CaZnC2O6 in R-3; DFT-PBEsol; conduction-band effective mass: 1.02 m₀
2H-silicon carbide, B4-type starting model; SevenNet-l3i5+D3(BJ) (machine-learned potential); mean atomic volume: 10 A^3/atom; vs expt.: volume 10.34 Å³/atom (diffraction)
SnSiO4 in Cc; DFT (LDA); conduction-band effective mass: 0.90 m₀
K2 La2 O10 Si3 in I4/mmm; MACE-MPA-0 (machine-learned potential); mean atomic volume: 12 A^3/atom
Mo3 Nb1 S8 in Imm2, (001) in-plane biaxial strain of +1%, no out-of-plane cell relaxation; r²SCAN+rVV10 (remark: doubtful); electronic DOS in a window of about ±0.4 eV centered on the Fermi energy: 0.228 states/eV per atom
L21 TiNi2Ga; DFT-r2SCAN; mean atomic volume: 12 A^3/atom; vs expt.: volume 12.71 Å³/atom (diffraction)
LaCr2BO6 in R32; DFT-HSE06; total magnetic moment per atom: 0.0 μB per atom
In1 O6 Pb2 Sb1 in P4/mmm; AM05 (remark: doubtful); reciprocal of the direction-averaged inverse hole effective mass: 0.655 m₀
HfZrS4, sheet, +2.4% uniaxial strain along a shortest lattice vector; HSE06@PBE; E_vac − E_CBM: 4.8 eV
Ag3As in Pmm2, -2% biaxial strain in the (001) plane; DFT-r2SCAN; first-shell As bond distance (max.): 3.061 Å; out-of-plane strain normal to (001): 2.996 %
In1 Nb1 S4 in R-3m; DFT-PBEsol; mean atomic volume: 20 A^3/atom
As2 Bi1 Cd3 N1 in P-6m2, 3 GPa; DFT (LDA); electronic DOS in a window of about ±0.2 eV centered on the Fermi energy: 0.240 states/eV per atom
Ge2 Pb1 Si1 in P-4m2; r²SCAN+SOC; electronic DOS in a window of about ±0.2 eV centered on the Fermi energy: 0.064 states/eV per atom
Cd1 F3 Li1 in Pm-3m; DFT (LDA); bulk elastic modulus: 83 GPa
La1 O6 Rb1 Sn2 in I-42m; mBJ; theoretical Eg^dir: 2.760 eV
K1 La1 Se6 Zr2 in P4/mmm; DFT-r2SCAN; formation energy: -1.6 eV/atom
Ir5 Rh1 in Pmm2; DFT-r2SCAN; mean atomic volume: 14 A^3/atom
B1 Co2 Ni1 in Pnma; DFT-PBE; total magnetic moment per atom: 0.6 μB per atom
Co2NiSi6 in I4/mmm, -2.4% biaxial strain in the (001) plane; PET-OMat-S (machine-learned potential) (remark: without LO-TO splitting); highest-frequency Γ mode without LO–TO splitting: 394 1/cm
Ge4 Si7 Sn1 in Cm; DFT-r2SCAN; shortest Si nearest-neighbour distance: 2.335 Å; first-shell Si bond distance (max.): 2.539 Å
Hf2 O10 Zr3 in R-3m, [0001] axis strained uniaxially by -3%; DFT-PBE; mean atomic volume: 11 A^3/atom
wurtzite gallium phosphide in P63mc; DFT-PBEsol; mean atomic volume: 21 A^3/atom; vs expt.: GaP (F-43m): volume 20.24 Å³/atom (diffraction)
Sn2Pb2CGe3 in R3m; PET-OMat-S (machine-learned potential) (remark: without LO-TO splitting); highest-frequency Γ mode without LO–TO splitting: 481 1/cm
Ge1 La1 N1 O2 in I212121; DFT-r2SCAN; mass density: 7.359 g/cc; mean distance to the closest neighbouring atom: 2.046 Å; a: 5.483 Å; unit cell dimension b: 5.521 Å; unit-cell parameter c: 7.678 Å; ⟨dNN⟩ (Ge site, 6-fold coordination): 1.957 Å